{"formula": "β-germanium telluride", "xc": "GW (G0W0 from PBE)", "computed band gap [eV]": 0.34, "expt.": "GeTe (amorphous): optical gap 0.52 eV (298 K, photon energy where absorption coefficient is 100 cm-1)"}
{"formula": "monoclinic Y2Sc3AlN6", "sg": "No. 12", "xc": "MACE-MPA-0 (machine-learned potential)", "V/N [Å³ per atom]": 12.1}
{"formula": "4H-germanium", "xc": "PBE", "bulk modulus B [GPa]": 60, "expt.": "Ge (Fd-3m): bulk modulus 77 GPa (experimental reference value)"}
{"formula": "orthorhombic FePtNi6", "sg": "No. 25", "case": "-0.5% biaxial strain in the (001) plane", "xc": "PBE", "distance from platinum to the furthest atom in its first coordination sphere [Å]": 2.570, "relative change in the (001) interplanar spacing [%]": 0.477}
{"formula": "orthorhombic ordered Sn0.25Ge0.75O2", "sg": "No. 65", "xc": "PBEsol", "lattice parameter along the a axis [Å]": 6.347, "b lattice parameter [Å]": 6.429, "unit cell dimension c [Å]": 5.953, "ρ [g/cm³]": 6.353, "average nearest-neighbor distance [Å]": 1.912, "shortest bond length from Ge to its first coordination sphere [Å]": 1.887}
{"formula": "monoclinic YGaAl4N6", "sg": "No. 8", "case": "+1.5% biaxial strain in the (100) plane", "xc": "HSE06@PBE", "computed band gap [eV]": 3.85}
{"formula": "monoclinic TiWTa2", "sg": "No. 12", "case": "C2/m order with 67% unlike pairs", "xc": "PBE", "computed band gap [eV]": 0.00}
{"formula": "tetragonal ordered Mg0.5Zn0.5O", "sg": "No. 115", "case": "-3% biaxial strain in the (001) plane", "xc": "r2SCAN", "computed band gap [eV]": 2.51, "expt.": "Mg0.5Zn0.5O (alloy): band gap 4.5 eV (film)"}
{"formula": "monoclinic CdIn2Se2Te2", "sg": "No. 5", "case": "+3% uniaxial strain along [100]", "xc": "PBE", "distance from tellurium to the furthest atom in its first coordination sphere [Å]": 2.859, "mean ε_trans [%]": -0.753}
{"formula": "tetragonal Bi2O2S (bismuth oxysulfide)", "sg": "No. 139", "xc": "r2SCAN+D4", "V/N [Å³ per atom]": 17.6}
{"formula": "rhombohedral ordered Zr0.5Ti0.5S2", "sg": "No. 166", "xc": "PBE", "density of electronic states g(E) within roughly 0.2 eV on either side of the Fermi level [states/eV per atom]": 0.427}
{"formula": "trigonal InScO3", "sg": "No. 156", "xc": "LDA", "ρ [g/cm³]": 6.083, "average nearest-neighbor distance [Å]": 2.098, "lattice parameter along the a axis [Å]": 3.346, "unit cell dimension c [Å]": 5.849, "average of the 8 shortest interatomic distances from the In site [Å]": 2.392}
{"formula": "rhombohedral ordered InP0.2As0.8", "sg": "No. 160", "xc": "SevenNet-0+D3(BJ) (machine-learned potential)", "ΔEf [eV per atom]": -0.17}
{"formula": "hexagonal ordered CuSe0.5Te0.5", "sg": "No. 187", "case": "+0.8% uniaxial strain along [0001]", "xc": "PET-OMAD-S (machine-learned potential)", "lowest ω_opt(Γ) (< 0 if imaginary) [cm-1]": 94.60}
{"formula": "orthorhombic PbSiCSn", "sg": "No. 25", "xc": "PBEsol", "ρ [g/cm³]": 6.854, "average nearest-neighbor distance [Å]": 2.198, "lattice parameter along the a axis [Å]": 3.097, "b lattice parameter [Å]": 3.405, "unit cell dimension c [Å]": 8.407, "average of the 2 shortest interatomic distances from the Pb site [Å]": 2.882}
{"formula": "hexagonal BaTiIr6Si4", "sg": "No. 191", "xc": "PBEsol", "remark": "doubtful", "density of electronic states g(E) within roughly 0.4 eV on either side of the Fermi level [states/eV per atom]": 0.603}
{"formula": "monoclinic Li4Mg", "sg": "No. 12", "case": "-3% biaxial strain in the (001) plane", "xc": "PBEsol", "distance from lithium to the furthest atom in its first coordination sphere [Å]": 3.677, "relative change in the (001) interplanar spacing [%]": 2.450}
{"formula": "trigonal MoZrCrN3", "sg": "No. 156", "xc": "r2SCAN", "remark": "not the ground state", "net magnetization [μ_B/atom]": 0.00}
{"formula": "monoclinic HfZr5N6", "sg": "No. 12", "xc": "PET-MAD-S 1.6 (machine-learned potential)", "V/N [Å³ per atom]": 12.1}
{"formula": "trigonal ordered Mg0.5Zn0.5Se", "sg": "No. 156", "case": "+0.75% uniaxial strain along [11-20]", "xc": "PBE", "remark": "without LO-TO splitting", "highest optical phonon frequency at Γ [cm-1]": 281}
{"formula": "ZrTiN2", "sg": "Pmmn", "xc": "r2SCAN", "remark": "doubtful: it includes the strain energy of another functional's geometry", "ΔEf [eV per atom]": -1.84}
{"formula": "monoclinic ordered PbS0.8Se0.2", "sg": "No. 12", "case": "+3% biaxial strain in the (001) plane", "xc": "r2SCAN", "V/N [Å³ per atom]": 28.3}
{"formula": "L12 ScGa3", "xc": "PBEsol+SOC", "computed band gap [eV]": 0.00, "expt.": "band gap 0 eV (a metal, no gap)"}
{"formula": "tetragonal Mn4Co4CN", "sg": "No. 123", "xc": "PBEsol", "remark": "doubtful", "density of states at the Fermi energy [states/eV per atom]": 1.097, "spin polarisation of the electronic states near the Fermi level [%]": -30.33}